Calculations on Rb₂SrSb₂O₇ (I4/mmm, no. 139) with DFT-r2SCAN yield a V/N of 14.9 A^3/atom. With DFT-r2SCAN, we obtain for Cu₃TaTe₄ (P4̄3m, no. 215) a V/N of 26.5 A^3/atom. In the lab, LiBiF4 (I41/a) shows a volume of 13.25 Å³/atom (diffraction). Calculations on LiBiF₄ (P2₁/c, no. 14) with DFT-r2SCAN yield a V/N of 14.0 A^3/atom. With DFT-r2SCAN, we obtain for Ag₈O₃ (P3̄m1, no. 164) a V/N of 15.0 A^3/atom. Calculations on Li₅B₄ (P3̄m1, no. 164) with DFT-r2SCAN yield a V/N of 12.8 A^3/atom. With r2SCAN+rVV10, we obtain for Si₂B₂O₇ (P1, no. 1) a V/N of 12.2 A^3/atom. With HSE06+D3, we obtain for half-Heusler ScPtSb a V/N of 20.2 A^3/atom. In experiments on Li2Pd (P6/mmm), the volume is 14.02 Å³/atom (diffraction). With DFT-r2SCAN, we obtain for Li₂Pd (I4/mcm, no. 140) a V/N of 16.4 A^3/atom. Calculations on BaSrTiO₄ (I4mm, no. 107) with DFT-HSE06 yield a V/N of 14.4 A^3/atom. With DFT-r2SCAN, we obtain for LiTcRu₂Rh₂ (P6̄m2, no. 187) a V/N of 13.7 A^3/atom. With r2SCAN+rVV10, we obtain for CsGe₂SiP₃ (Pmc2₁, no. 26) a V/N of 27.1 A^3/atom. Calculations on Na₄AuHg (I422, no. 97) with DFT-PBEsol yield a V/N of 26.4 A^3/atom. Calculations on MgPdZn (Pnma, no. 62) with DFT-r2SCAN yield a V/N of 15.8 A^3/atom. With r2SCAN+rVV10, we obtain for Sc₂AsCl₂ (P3̄m1, no. 164) a V/N of 22.1 A^3/atom. Calculations on Pd₃Ga₅Si (Imm2, no. 44) with DFT-r2SCAN yield a V/N of 16.9 A^3/atom. With r2SCAN+D3, we obtain for SrIrN (P4/mmm, no. 123) a V/N of 18.6 A^3/atom. Calculations on CsGaOCl₂ (Pbcm, no. 57) with DFT-r2SCAN yield a V/N of 26.6 A^3/atom. Calculations on LaThIrC₂ (I4mm, no. 107) with DFT-r2SCAN yield a V/N of 18.9 A^3/atom. With DFT-r2SCAN, we obtain for Li₃P₂ (Immm, no. 71) a V/N of 15.2 A^3/atom. With DFT-r2SCAN, we obtain for RbTaB2O6 (Pmn21) a V/N of 14.0 A^3/atom. With DFT-r2SCAN, we obtain for ScSiH (Cmcm) a V/N of 12.5 A^3/atom. Calculations on HgI₄ (Cmcm, no. 63) with r2SCAN+rVV10 yield a V/N of 41.3 A^3/atom. With r2SCAN+rVV10, we obtain for LiSi₅BO₁₂ (P2₁, no. 4) a V/N of 14.2 A^3/atom. Calculations on BaTi(PO₄)₂ (C2/m, no. 12) with r2SCAN+rVV10 yield a V/N of 13.6 A^3/atom.